Simulation summary

Calculations on MoWS₄ (R3m) (biaxial ε_∥ = +1.2%, (0001) plane) with MACE-MPA-0+D3(BJ) (machine-learned potential) yield an energy relative to the unstrained cell of 5.256 meV/atom and a mean in-plane stress, positive in tension of 3.890 GPa.

With DFT (PBEsol), we obtain for PdCo₃Fe₄ (P4/mmm) (remark: doubtful: it includes the strain energy of another functional's geometry) an energy of formation of 0.04 eV/atom.

Calculations on Ge₂SSe₃ (P3̄m1) with PBE+D3(BJ) yield an energy of formation of -0.19 eV/atom.

Calculations on MoMgCd₂O₆ (I4/m) (in the unit cell of Sr₂MgMoO₆) with DFT (PBE) (remark: without LO-TO splitting) yield a top optical phonon of 723 cm-1.

With r2SCAN+D3(BJ), we obtain for SiC (P6̄m2) a density of states within about 0.2 eV of the Fermi level of 0.262 states/eV per atom, a mean Fermi velocity of 11.45 10⁵ m/s and an energy relative to the P63mc (form 1) structure of 1452 meV/atom.

With DFT (PBEsol), we obtain for L12 Zn₃Ti a lattice constant a of 3.856 Å, a density of 7.065 g/cm³ and a mean distance to the nearest neighbour of 2.727 Å. Experiment gives it a = 3.94 Å (L1_2).

With GFN1-xTB (tight binding), we obtain for Ga₅P₂As₃ (Imm2) (uniaxial [010] strain of +1%) an energy relative to the unstrained cell of 0.643 meV/atom and a uniaxial stress, positive in tension of 0.877 GPa.

With SevenNet-l3i5 (machine-learned potential), we obtain for Cu₃Al₂ (R3̄m) a volume of 13.4 Å³/atom.

With DFT (PBEsol), we obtain for monoclinic Fe₃Se₄ (spins antiparallel between neighbouring (010) planes) a density of states within about 0.4 eV of the Fermi level of 1.090 states/eV per atom and a largest spin moment on one atom of 1.799 μB. Experimentally, Fe3Se4 (monoclinic, pseudo NiAs type, C2/m) has an ordered moment of 2.27 μB (powder, for Fe, 4.2 K, Fe(2) site, 4(i), neutron diffraction).

With DFT (PBEsol), we obtain for Al₇Cu (C2/m) a lattice constant a of 9.698 Å, a lattice constant b of 5.623 Å, a lattice constant c of 4.801 Å, a density of 3.392 g/cm³, a mean distance to the nearest neighbour of 2.751 Å and a β of the conventional cell of 109.3 °.

With PBE+rVV10L, we obtain for MoHfN₂ (Pmmn) a density of states within about 0.2 eV of the Fermi level of 0.157 states/eV per atom.

Calculations on Ge2SSe (Pmc21) (+3% biaxial strain in the (001) plane, other dimensions held) with PBE0@PBE yield a calculated band gap of 2.39 eV. Measurements on unstrained Ge2SSe (alloy, Pnma) find a band gap of 1.28 eV (optical absorption).

With r2SCAN meta-GGA, we obtain for InGa4As2Sb3 (R3m) (on the lattice of InGa4P2Sb3) a calculated band gap of 0.00 eV.

With CHGNet 0.3.0 (machine-learned potential), we obtain for Ag2Cu3AuSn2 (Pm) (+0.5% biaxial strain in the (001) plane) (remark: doubtful: it relaxed to a cell whose proportions differ from the given one's by over 8%) an energy relative to the unstrained cell of 0.200 meV/atom and a mean in-plane stress, positive in tension of 0.387 GPa.

With MACE-MPA-0 (machine-learned potential), we obtain for NiMgO₂ (Fd3̄m) a longitudinal speed of sound in a polycrystal of 7.882 km/s, a transverse speed of sound in a polycrystal of 4.604 km/s and an elastic Debye temperature of 713.4 K.

With DFT (PBE), we obtain for Sn₈CuAu (C222) (biaxial ε_∥ = -0.5%, (001) plane) a lattice constant a of 6.613 Å, a lattice constant b of 11.65 Å, a lattice constant c of 6.553 Å, a density of 7.963 g/cm³, a mean distance to the nearest neighbour of 2.815 Å and a shortest distance from Au to its first shell of neighbours of 2.904 Å.

Calculations on MoNb₂Ta₂C₅ (R3̄m) with DFT (PBEsol) yield a density of states within about 0.2 eV of the Fermi level of 0.399 states/eV per atom.

Calculations on Al₄PN₂Sb (P3m1) with SevenNet-0 (machine-learned potential) yield a bulk modulus of 76 GPa.

Calculations on TlSbO₃ (R3̄) with HSE06@PBE yield a calculated band gap of 3.21 eV.

Calculations on CsKCr4As4 (C2/m) (at 4 GPa) with DFT (PBE) yield a longest distance from As to its first shell of neighbours of 2.480 Å and a change in volume of -6.462 %.

With PET-OMat-S (machine-learned potential), we obtain for WTiCN (P3) (at a pressure of 2.5 GPa) a volume of 10.8 Å³/atom.

Calculations on tetragonal Pt₂Si (at a pressure of 5 GPa) with DFT (PBE) yield a change in volume of -2.259 %.

With DFT (PBE), we obtain for Al₃In₃Sb₃PAs₂ (Cm) (at a pressure of 1.5 GPa) a volume of 28.4 Å³/atom.

With GFN1-xTB (tight binding), we obtain for Ge₇SiC₈ (P3m1) a density of states within about 0.4 eV of the Fermi level of 0.205 states/eV per atom.